crystal & space group & system & functional & volume [Å³ per atom] & experiment \\
\hline
MnB11S12O54 & P1 & - & r2SCAN+rVV10 & 10.8 & - \\
Ta2Mn3Ir & R-3m, No. 166 & - & DFT (r2SCAN) & 14.8 & - \\
Bi3AsTe6 & R3m, No. 160 & - & r2SCAN+D4 & 33.5 & - \\
Mn16O31Cl & Fmm2, No. 42 & - & r2SCAN+U & 9.6 & - \\
Co2Ga & Pnma, No. 62 & - & DFT (r2SCAN) & 11.9 & - \\
murdochite-type Mg6MnO8 & - & - & r2SCAN+U+rVV10 & 9.7 & - \\
MnAuO2 & C2/m & - & r2SCANh & 12.5 & - \\
Mo2SbS2 & P21/m, No. 11 & - & DFT (r2SCAN) & 19.2 & volume = 18.68 Å³/atom (diffraction) \\
CaV2O6 (calcium metavanadate) & C2/m, No. 12 & - & DFT (r2SCAN) & 12.3 & - \\
Ag16SnSi7S24 & P1, No. 1 & - & r2SCANh & 21.9 & - \\
ScSbTe3 & R3m & - & r2SCAN+rVV10 & 31.2 & - \\
Ce2Ni2Rh4B & I4/mmm, No. 139 & - & DFT (r2SCAN) & 14.7 & - \\
In2BiP & I-42d & - & HSE06+D3 & 29.9 & - \\
Cs3Ag2Hg7 & I4/mmm, No. 139 & - & r2SCAN+rVV10 & 36.4 & - \\
Li4Sr3Si2N6 & C2/m & - & DFT (r2SCAN) & 12.2 & - \\
LuBi24Ga7O48 & Cm, No. 8 & - & r2SCANh & 15.8 & - \\
Sc5Ge3 & P63/mcm, No. 193 & NM calculation & r2SCAN+rVV10 & 19.9 & - \\
TiCu3Ag & Pnma, No. 62 & NM calculation & r2SCAN+rVV10 & 13.3 & - \\
ZnAl2GeN4 & I-42m, No. 121 & - & HSE06+D3 & 10.6 & - \\
Ba17Ca9CrO27 & Cm & - & PBE0 & 18.2 & - \\
LiMg2 & P-3m1 & - & DFT (r2SCAN) & 21.8 & - \\
In2AlAsSe3 & Cm, No. 8 & - & HSE06+D3 & 26.2 & - \\
CuNiPdO4 & Imma, No. 74 & - & DFT (r2SCAN) & 10.5 & - \\
Ag6AuSn & Pmm2, No. 25 & - & r2SCAN+rVV10 & 17.7 & - \\